DFT results

Calculations on CsCl-type cobalt monosilicide with DFT-PBE yield an electronic DOS in a window of about ±0.2 eV centered on the Fermi energy of 0.837 states/eV per atom, an average Fermi velocity of 2.526 10⁵ m/s, an electron spin polarization in an energy window around EF of -57.40 % and a largest atomic spin magnetic moment of 0.599 μ_B.
Calculations on rock-salt ZrN [Fm-3m] with DFT-PBEsol yield a mass per unit volume of 7.399 g/cm^3, a mean NN distance of 2.277 Å, a lattice parameter a of 4.554 Å and a mean distance d_avg of the 6 nearest atoms from the Zr site of 2.277 Å. Experiment gives ZrN (Fm-3m) a density of 7.09 g/cm³ (cubic, 298 K) and a = 4.56 Å (cubic, 298 K).
With DFT-r2SCAN, we obtain for cubic barium titanate a computed band gap Eg of 2.09 eV. In the lab, it shows a band gap of 3.41 eV (thermal gap from high-temperature equilibrium conductivity (above 600 C), conductivity minimum vs PO2).
With DFT-HSE06, we obtain for CuAu-ordered In0.5Ga0.5P a computed band gap Eg of 1.87 eV. Experimentally, In0.5Ga0.5P (alloy, F-43m) has a band gap of 1.98 eV.
With DFT (LDA), we obtain for TaSi [P63/mmc, No. 194] a V/N of 20.1 Å3/atom.
With PBE+D3(BJ), we obtain for Sc2F3Br3 [R3, No. 146] a computed minimum vertical band gap of 3.166 eV.
Calculations on Ir6TaGeSi [P-6, No. 174] with MACE-MPA-0 (machine-learned potential) yield a V/N of 14.5 Å3/atom.
With DFT-PBE, we obtain for FeCo6Pt7 [P4/mmm, No. 123] ((001)-plane biaxial strain: -0.5%) a V/N of 13.5 Å3/atom.
Calculations on LiInCl4 [R-3m, No. 166] (under 2 GPa) with PET-OMAD-S (machine-learned potential) yield a lowest zone-center optical phonon frequency (negative if imaginary) of -81.61 1/cm.
With SevenNet-l3i5 (machine-learned potential), we obtain for Ca3CdF8 [Cmmm, No. 65] (under uniaxial strain of -1% in the [001] direction) a V/N of 13.9 Å3/atom.
With PBE+D3(BJ), we obtain for In6Te2Se3S [Cm, No. 8] ((010)-plane biaxial strain: -4.5%) an elastic strain energy of 21.84 meV atom⁻¹ and a ⟨σ∥⟩ (tension positive) of -2.597 GPa.
With PET-OMat-S (machine-learned potential), we obtain for W2RhCo5 [Amm2] (remark: without LO-TO splitting) an ω_max(Γ) of 297 1/cm.
Calculations on cubic strontium stannate with CHGNet 0.3.0 (machine-learned potential) yield a V/N of 13.9 Å3/atom. In the lab, SrSnO3 (Pnma) shows a volume of 13.13 Å³/atom (diffraction).
Calculations on rock salt scandium antimonide [Fm-3m, No. 225] with AM05 yield an electronic DOS in a window of about ±0.2 eV centered on the Fermi energy of 0.181 states/eV per atom and an average Fermi velocity of 6.906 10⁵ m/s.
With DFT-PBE, we obtain for InGaZnO4 [R3m] (+0.8% biaxial strain in the (0001) plane) an elastic strain energy of 1.067 meV atom⁻¹ and a ⟨σ∥⟩ (tension positive) of 1.903 GPa.
Calculations on ordered Ge0.5Si0.5O2 [Pc, No. 7] (under uniaxial strain of +1.5% in the [010] direction) with DFT-PBEsol yield an electron effective mass of 0.61 m₀.